Computed values

crystal, symmetry, case, lab value, theory, mean atomic volume [Å³/atom]
WC-type hafnium monosulfide, -, -, -, PET-OMAD-S (machine-learned potential), 16.6
B1 barium selenide, -, -, volume = 35.94 Å³/atom (diffraction), PET-OMAD-S (machine-learned potential), 35.3
γ-titanium aluminide, #123, -3% biaxial strain in the (001) plane, -, PBEsol, 15.3
GaBP2, #156, at 3 GPa, -, WC, 15.3
CsRbPdC2, P3m1, -, -, PBE, 28.8
CsCl-type AgLi, -, -, volume = 15.90 Å³/atom (diffraction), LDA, 14.1
yttrium scandium indium nitride YScIn2N4, #99, -, -, PBEsol, 12.7
Na3OCl, Pm-3m, +0.5% biaxial strain in the (001) plane, unstrained Na3OCl (Pm-3m): volume = 18.18 Å³/atom (diffraction), PBEsol, 18.2
face-centered cubic titanium, -, -, Ti (P63/mmc): volume = 17.66 Å³/atom (diffraction), CHGNet 0.3.0 (machine-learned potential), 17.4
rock-salt yttrium monoselenide, -, -, volume = 23.19 Å³/atom (diffraction), PBE, 24.0
In, I4/mmm, +0.5% biaxial strain in the (110) plane, unstrained In (I4/mmm): volume = 26.02 Å³/atom (diffraction), PBE+D4, 26.3
lead, #141, -, Pb (Fm-3m): volume = 30.33 Å³/atom (diffraction), r2SCAN, 31.9
hexagonal GaInO3, #194, at 3 GPa, GaInO3 (P63/mmc) at ambient pressure: volume = 11.42 Å³/atom (diffraction), LDA, 11.3
Al, Fm-3m, -, volume = 16.41 Å³/atom (diffraction), r2SCAN, 15.9
3C-silicon carbide, -, -2.4% biaxial strain in the (001) plane, unstrained SiC (F-43m): volume = 10.35 Å³/atom (diffraction), GFN1-xTB (tight binding), 11.0
potassium sodium antimonide KNa2Sb, #225, -, -, LDA, 26.6
MoTi2CN2, #107, -, -, PBEsol, 9.7
white tin (tin), -, +1.6% biaxial strain in the (001) plane, unstrained Sn (I41/amd): volume = 27.05 Å³/atom (diffraction), WC, 28.0
B1 scandium phosphide, -, -, volume = 18.74 Å³/atom (diffraction), PBEsol, 18.1
intermetallic W7Ti, #115, -, -, r2SCAN, 16.1
hcp Zn, P63/mmc, -, volume = 15.21 Å³/atom (diffraction), PET-OMat-S (machine-learned potential), 15.1
ordered Sn0.5Ge0.5, #216, +0.8% biaxial strain in the (001) plane, -, MACE-MPA-0 (machine-learned potential), 28.7
intermetallic TiNbRu2, #123, -, -, LDA, 14.5
Zr2CP, #164, -, -, r2SCAN, 15.7
delafossite copper gallium oxide, #166, +2.4% uniaxial strain along [0001], unstrained CuGaO2 (R-3m): volume = 11.32 Å³/atom (diffraction), LDA, 10.8
vacancy-ordered double perovskite rubidium hexachloroplatinate, #225, -, volume = 26.82 Å³/atom (diffraction), r2SCAN, 27.5
zircon-type lutetium phosphate, #141, at 12 GPa, "LuPO4 (I41/amd) at ambient pressure: volume = 11.44 Å³/atom (298 K, diffraction)", PET-OMAD-S (machine-learned potential), 10.8
B2 PdCu, #221, -, volume = 13.34 Å³/atom (diffraction), EAM (force field), 13.7
Ga2BAs3, #119, -, -, PBEsol, 19.6
intermetallic Mg3In, #194, -, -, PBEsol, 22.0
aluminum phosphate, #82, at 12 GPa, AlPO4 (P3121) at ambient pressure: volume = 12.86 Å³/atom (diffraction), LDA, 9.8
intermetallic ScAg2, #139, -, -, PBEsol, 18.0